Computed values

Q: What does DFT (PBE) give for Fe2Pt3Pd3 in P-4m2?
A: The density is 14.26 g/cm³, the mean distance to the nearest neighbour is 2.754 Å, the lattice constant a is 3.897 Å, the lattice constant c is 7.791 Å and the mean distance from the Pd site to its 12 nearest neighbours is 2.755 Å.

Q: What does WC give for Mg1 Se3 Zn2 in P3m1?
A: The hole mass (harmonic mean over directions) is 0.278 m_e.

Task: estimate the HSE06@PBE result for Ge1 Si5 in Imm2.
Answer: calculated smallest direct gap 1.649 eV

Q: What does DFT (PBE) give for a sheet of TiSnS4?
A: The lowest optical phonon at the zone centre (negative if imaginary) is -143.4 cm⁻¹.

Q: What does DFT (PBEsol) give for C4 Si3 Ti1 in P-4m2 (+2.4% uniaxial strain along [001])?
A: The mean transverse strain is -0.664 %.

Task: estimate the DFT-LDA result for Se2 Te1 Zn3 in Imm2.
Answer: calculated band gap 1.0 eV

In the lab, AgAlSe2 (I-42d) at ambient pressure shows a band gap of 2.55 eV.
Task: estimate the DFT (r2SCAN) result for chalcopyrite AgAlSe2 in I-42d (at 1.5 GPa).
Answer: calculated smallest direct gap 1.707 eV

Q: What does DFT (PBE) give for Nb1 O5 Ta1 in I4mm (remark: doubtful: it includes the strain energy of another functional's geometry)?
A: The energy of formation is -2.7 eV/atom.

Q: What does PET-OMAD-S (machine-learned potential) give for C1 Nb1 W1 in P3m1?
A: The energy of formation is -0.3 eV/atom.

Q: What does DFT (PBEsol) give for a sheet of Sb2S3?
A: The lattice constant a is 3.863 Å, the mean distance to the nearest neighbour is 2.695 Å, the height between the outermost atoms is 6.465 Å, the shortest distance from Sb to its first shell of neighbours is 2.653 Å and the longest distance from Sb to its first shell of neighbours is 2.863 Å.

Task: estimate the DFT (PBE) result for Lu2 Mn1 S4 in Fd-3m.
Answer: net moment 0.7 μB/atom

Q: What does EAM (force field) give for TaW2 in I4/mmm (remark: without LO-TO splitting)?
A: The top optical phonon is 183 cm-1.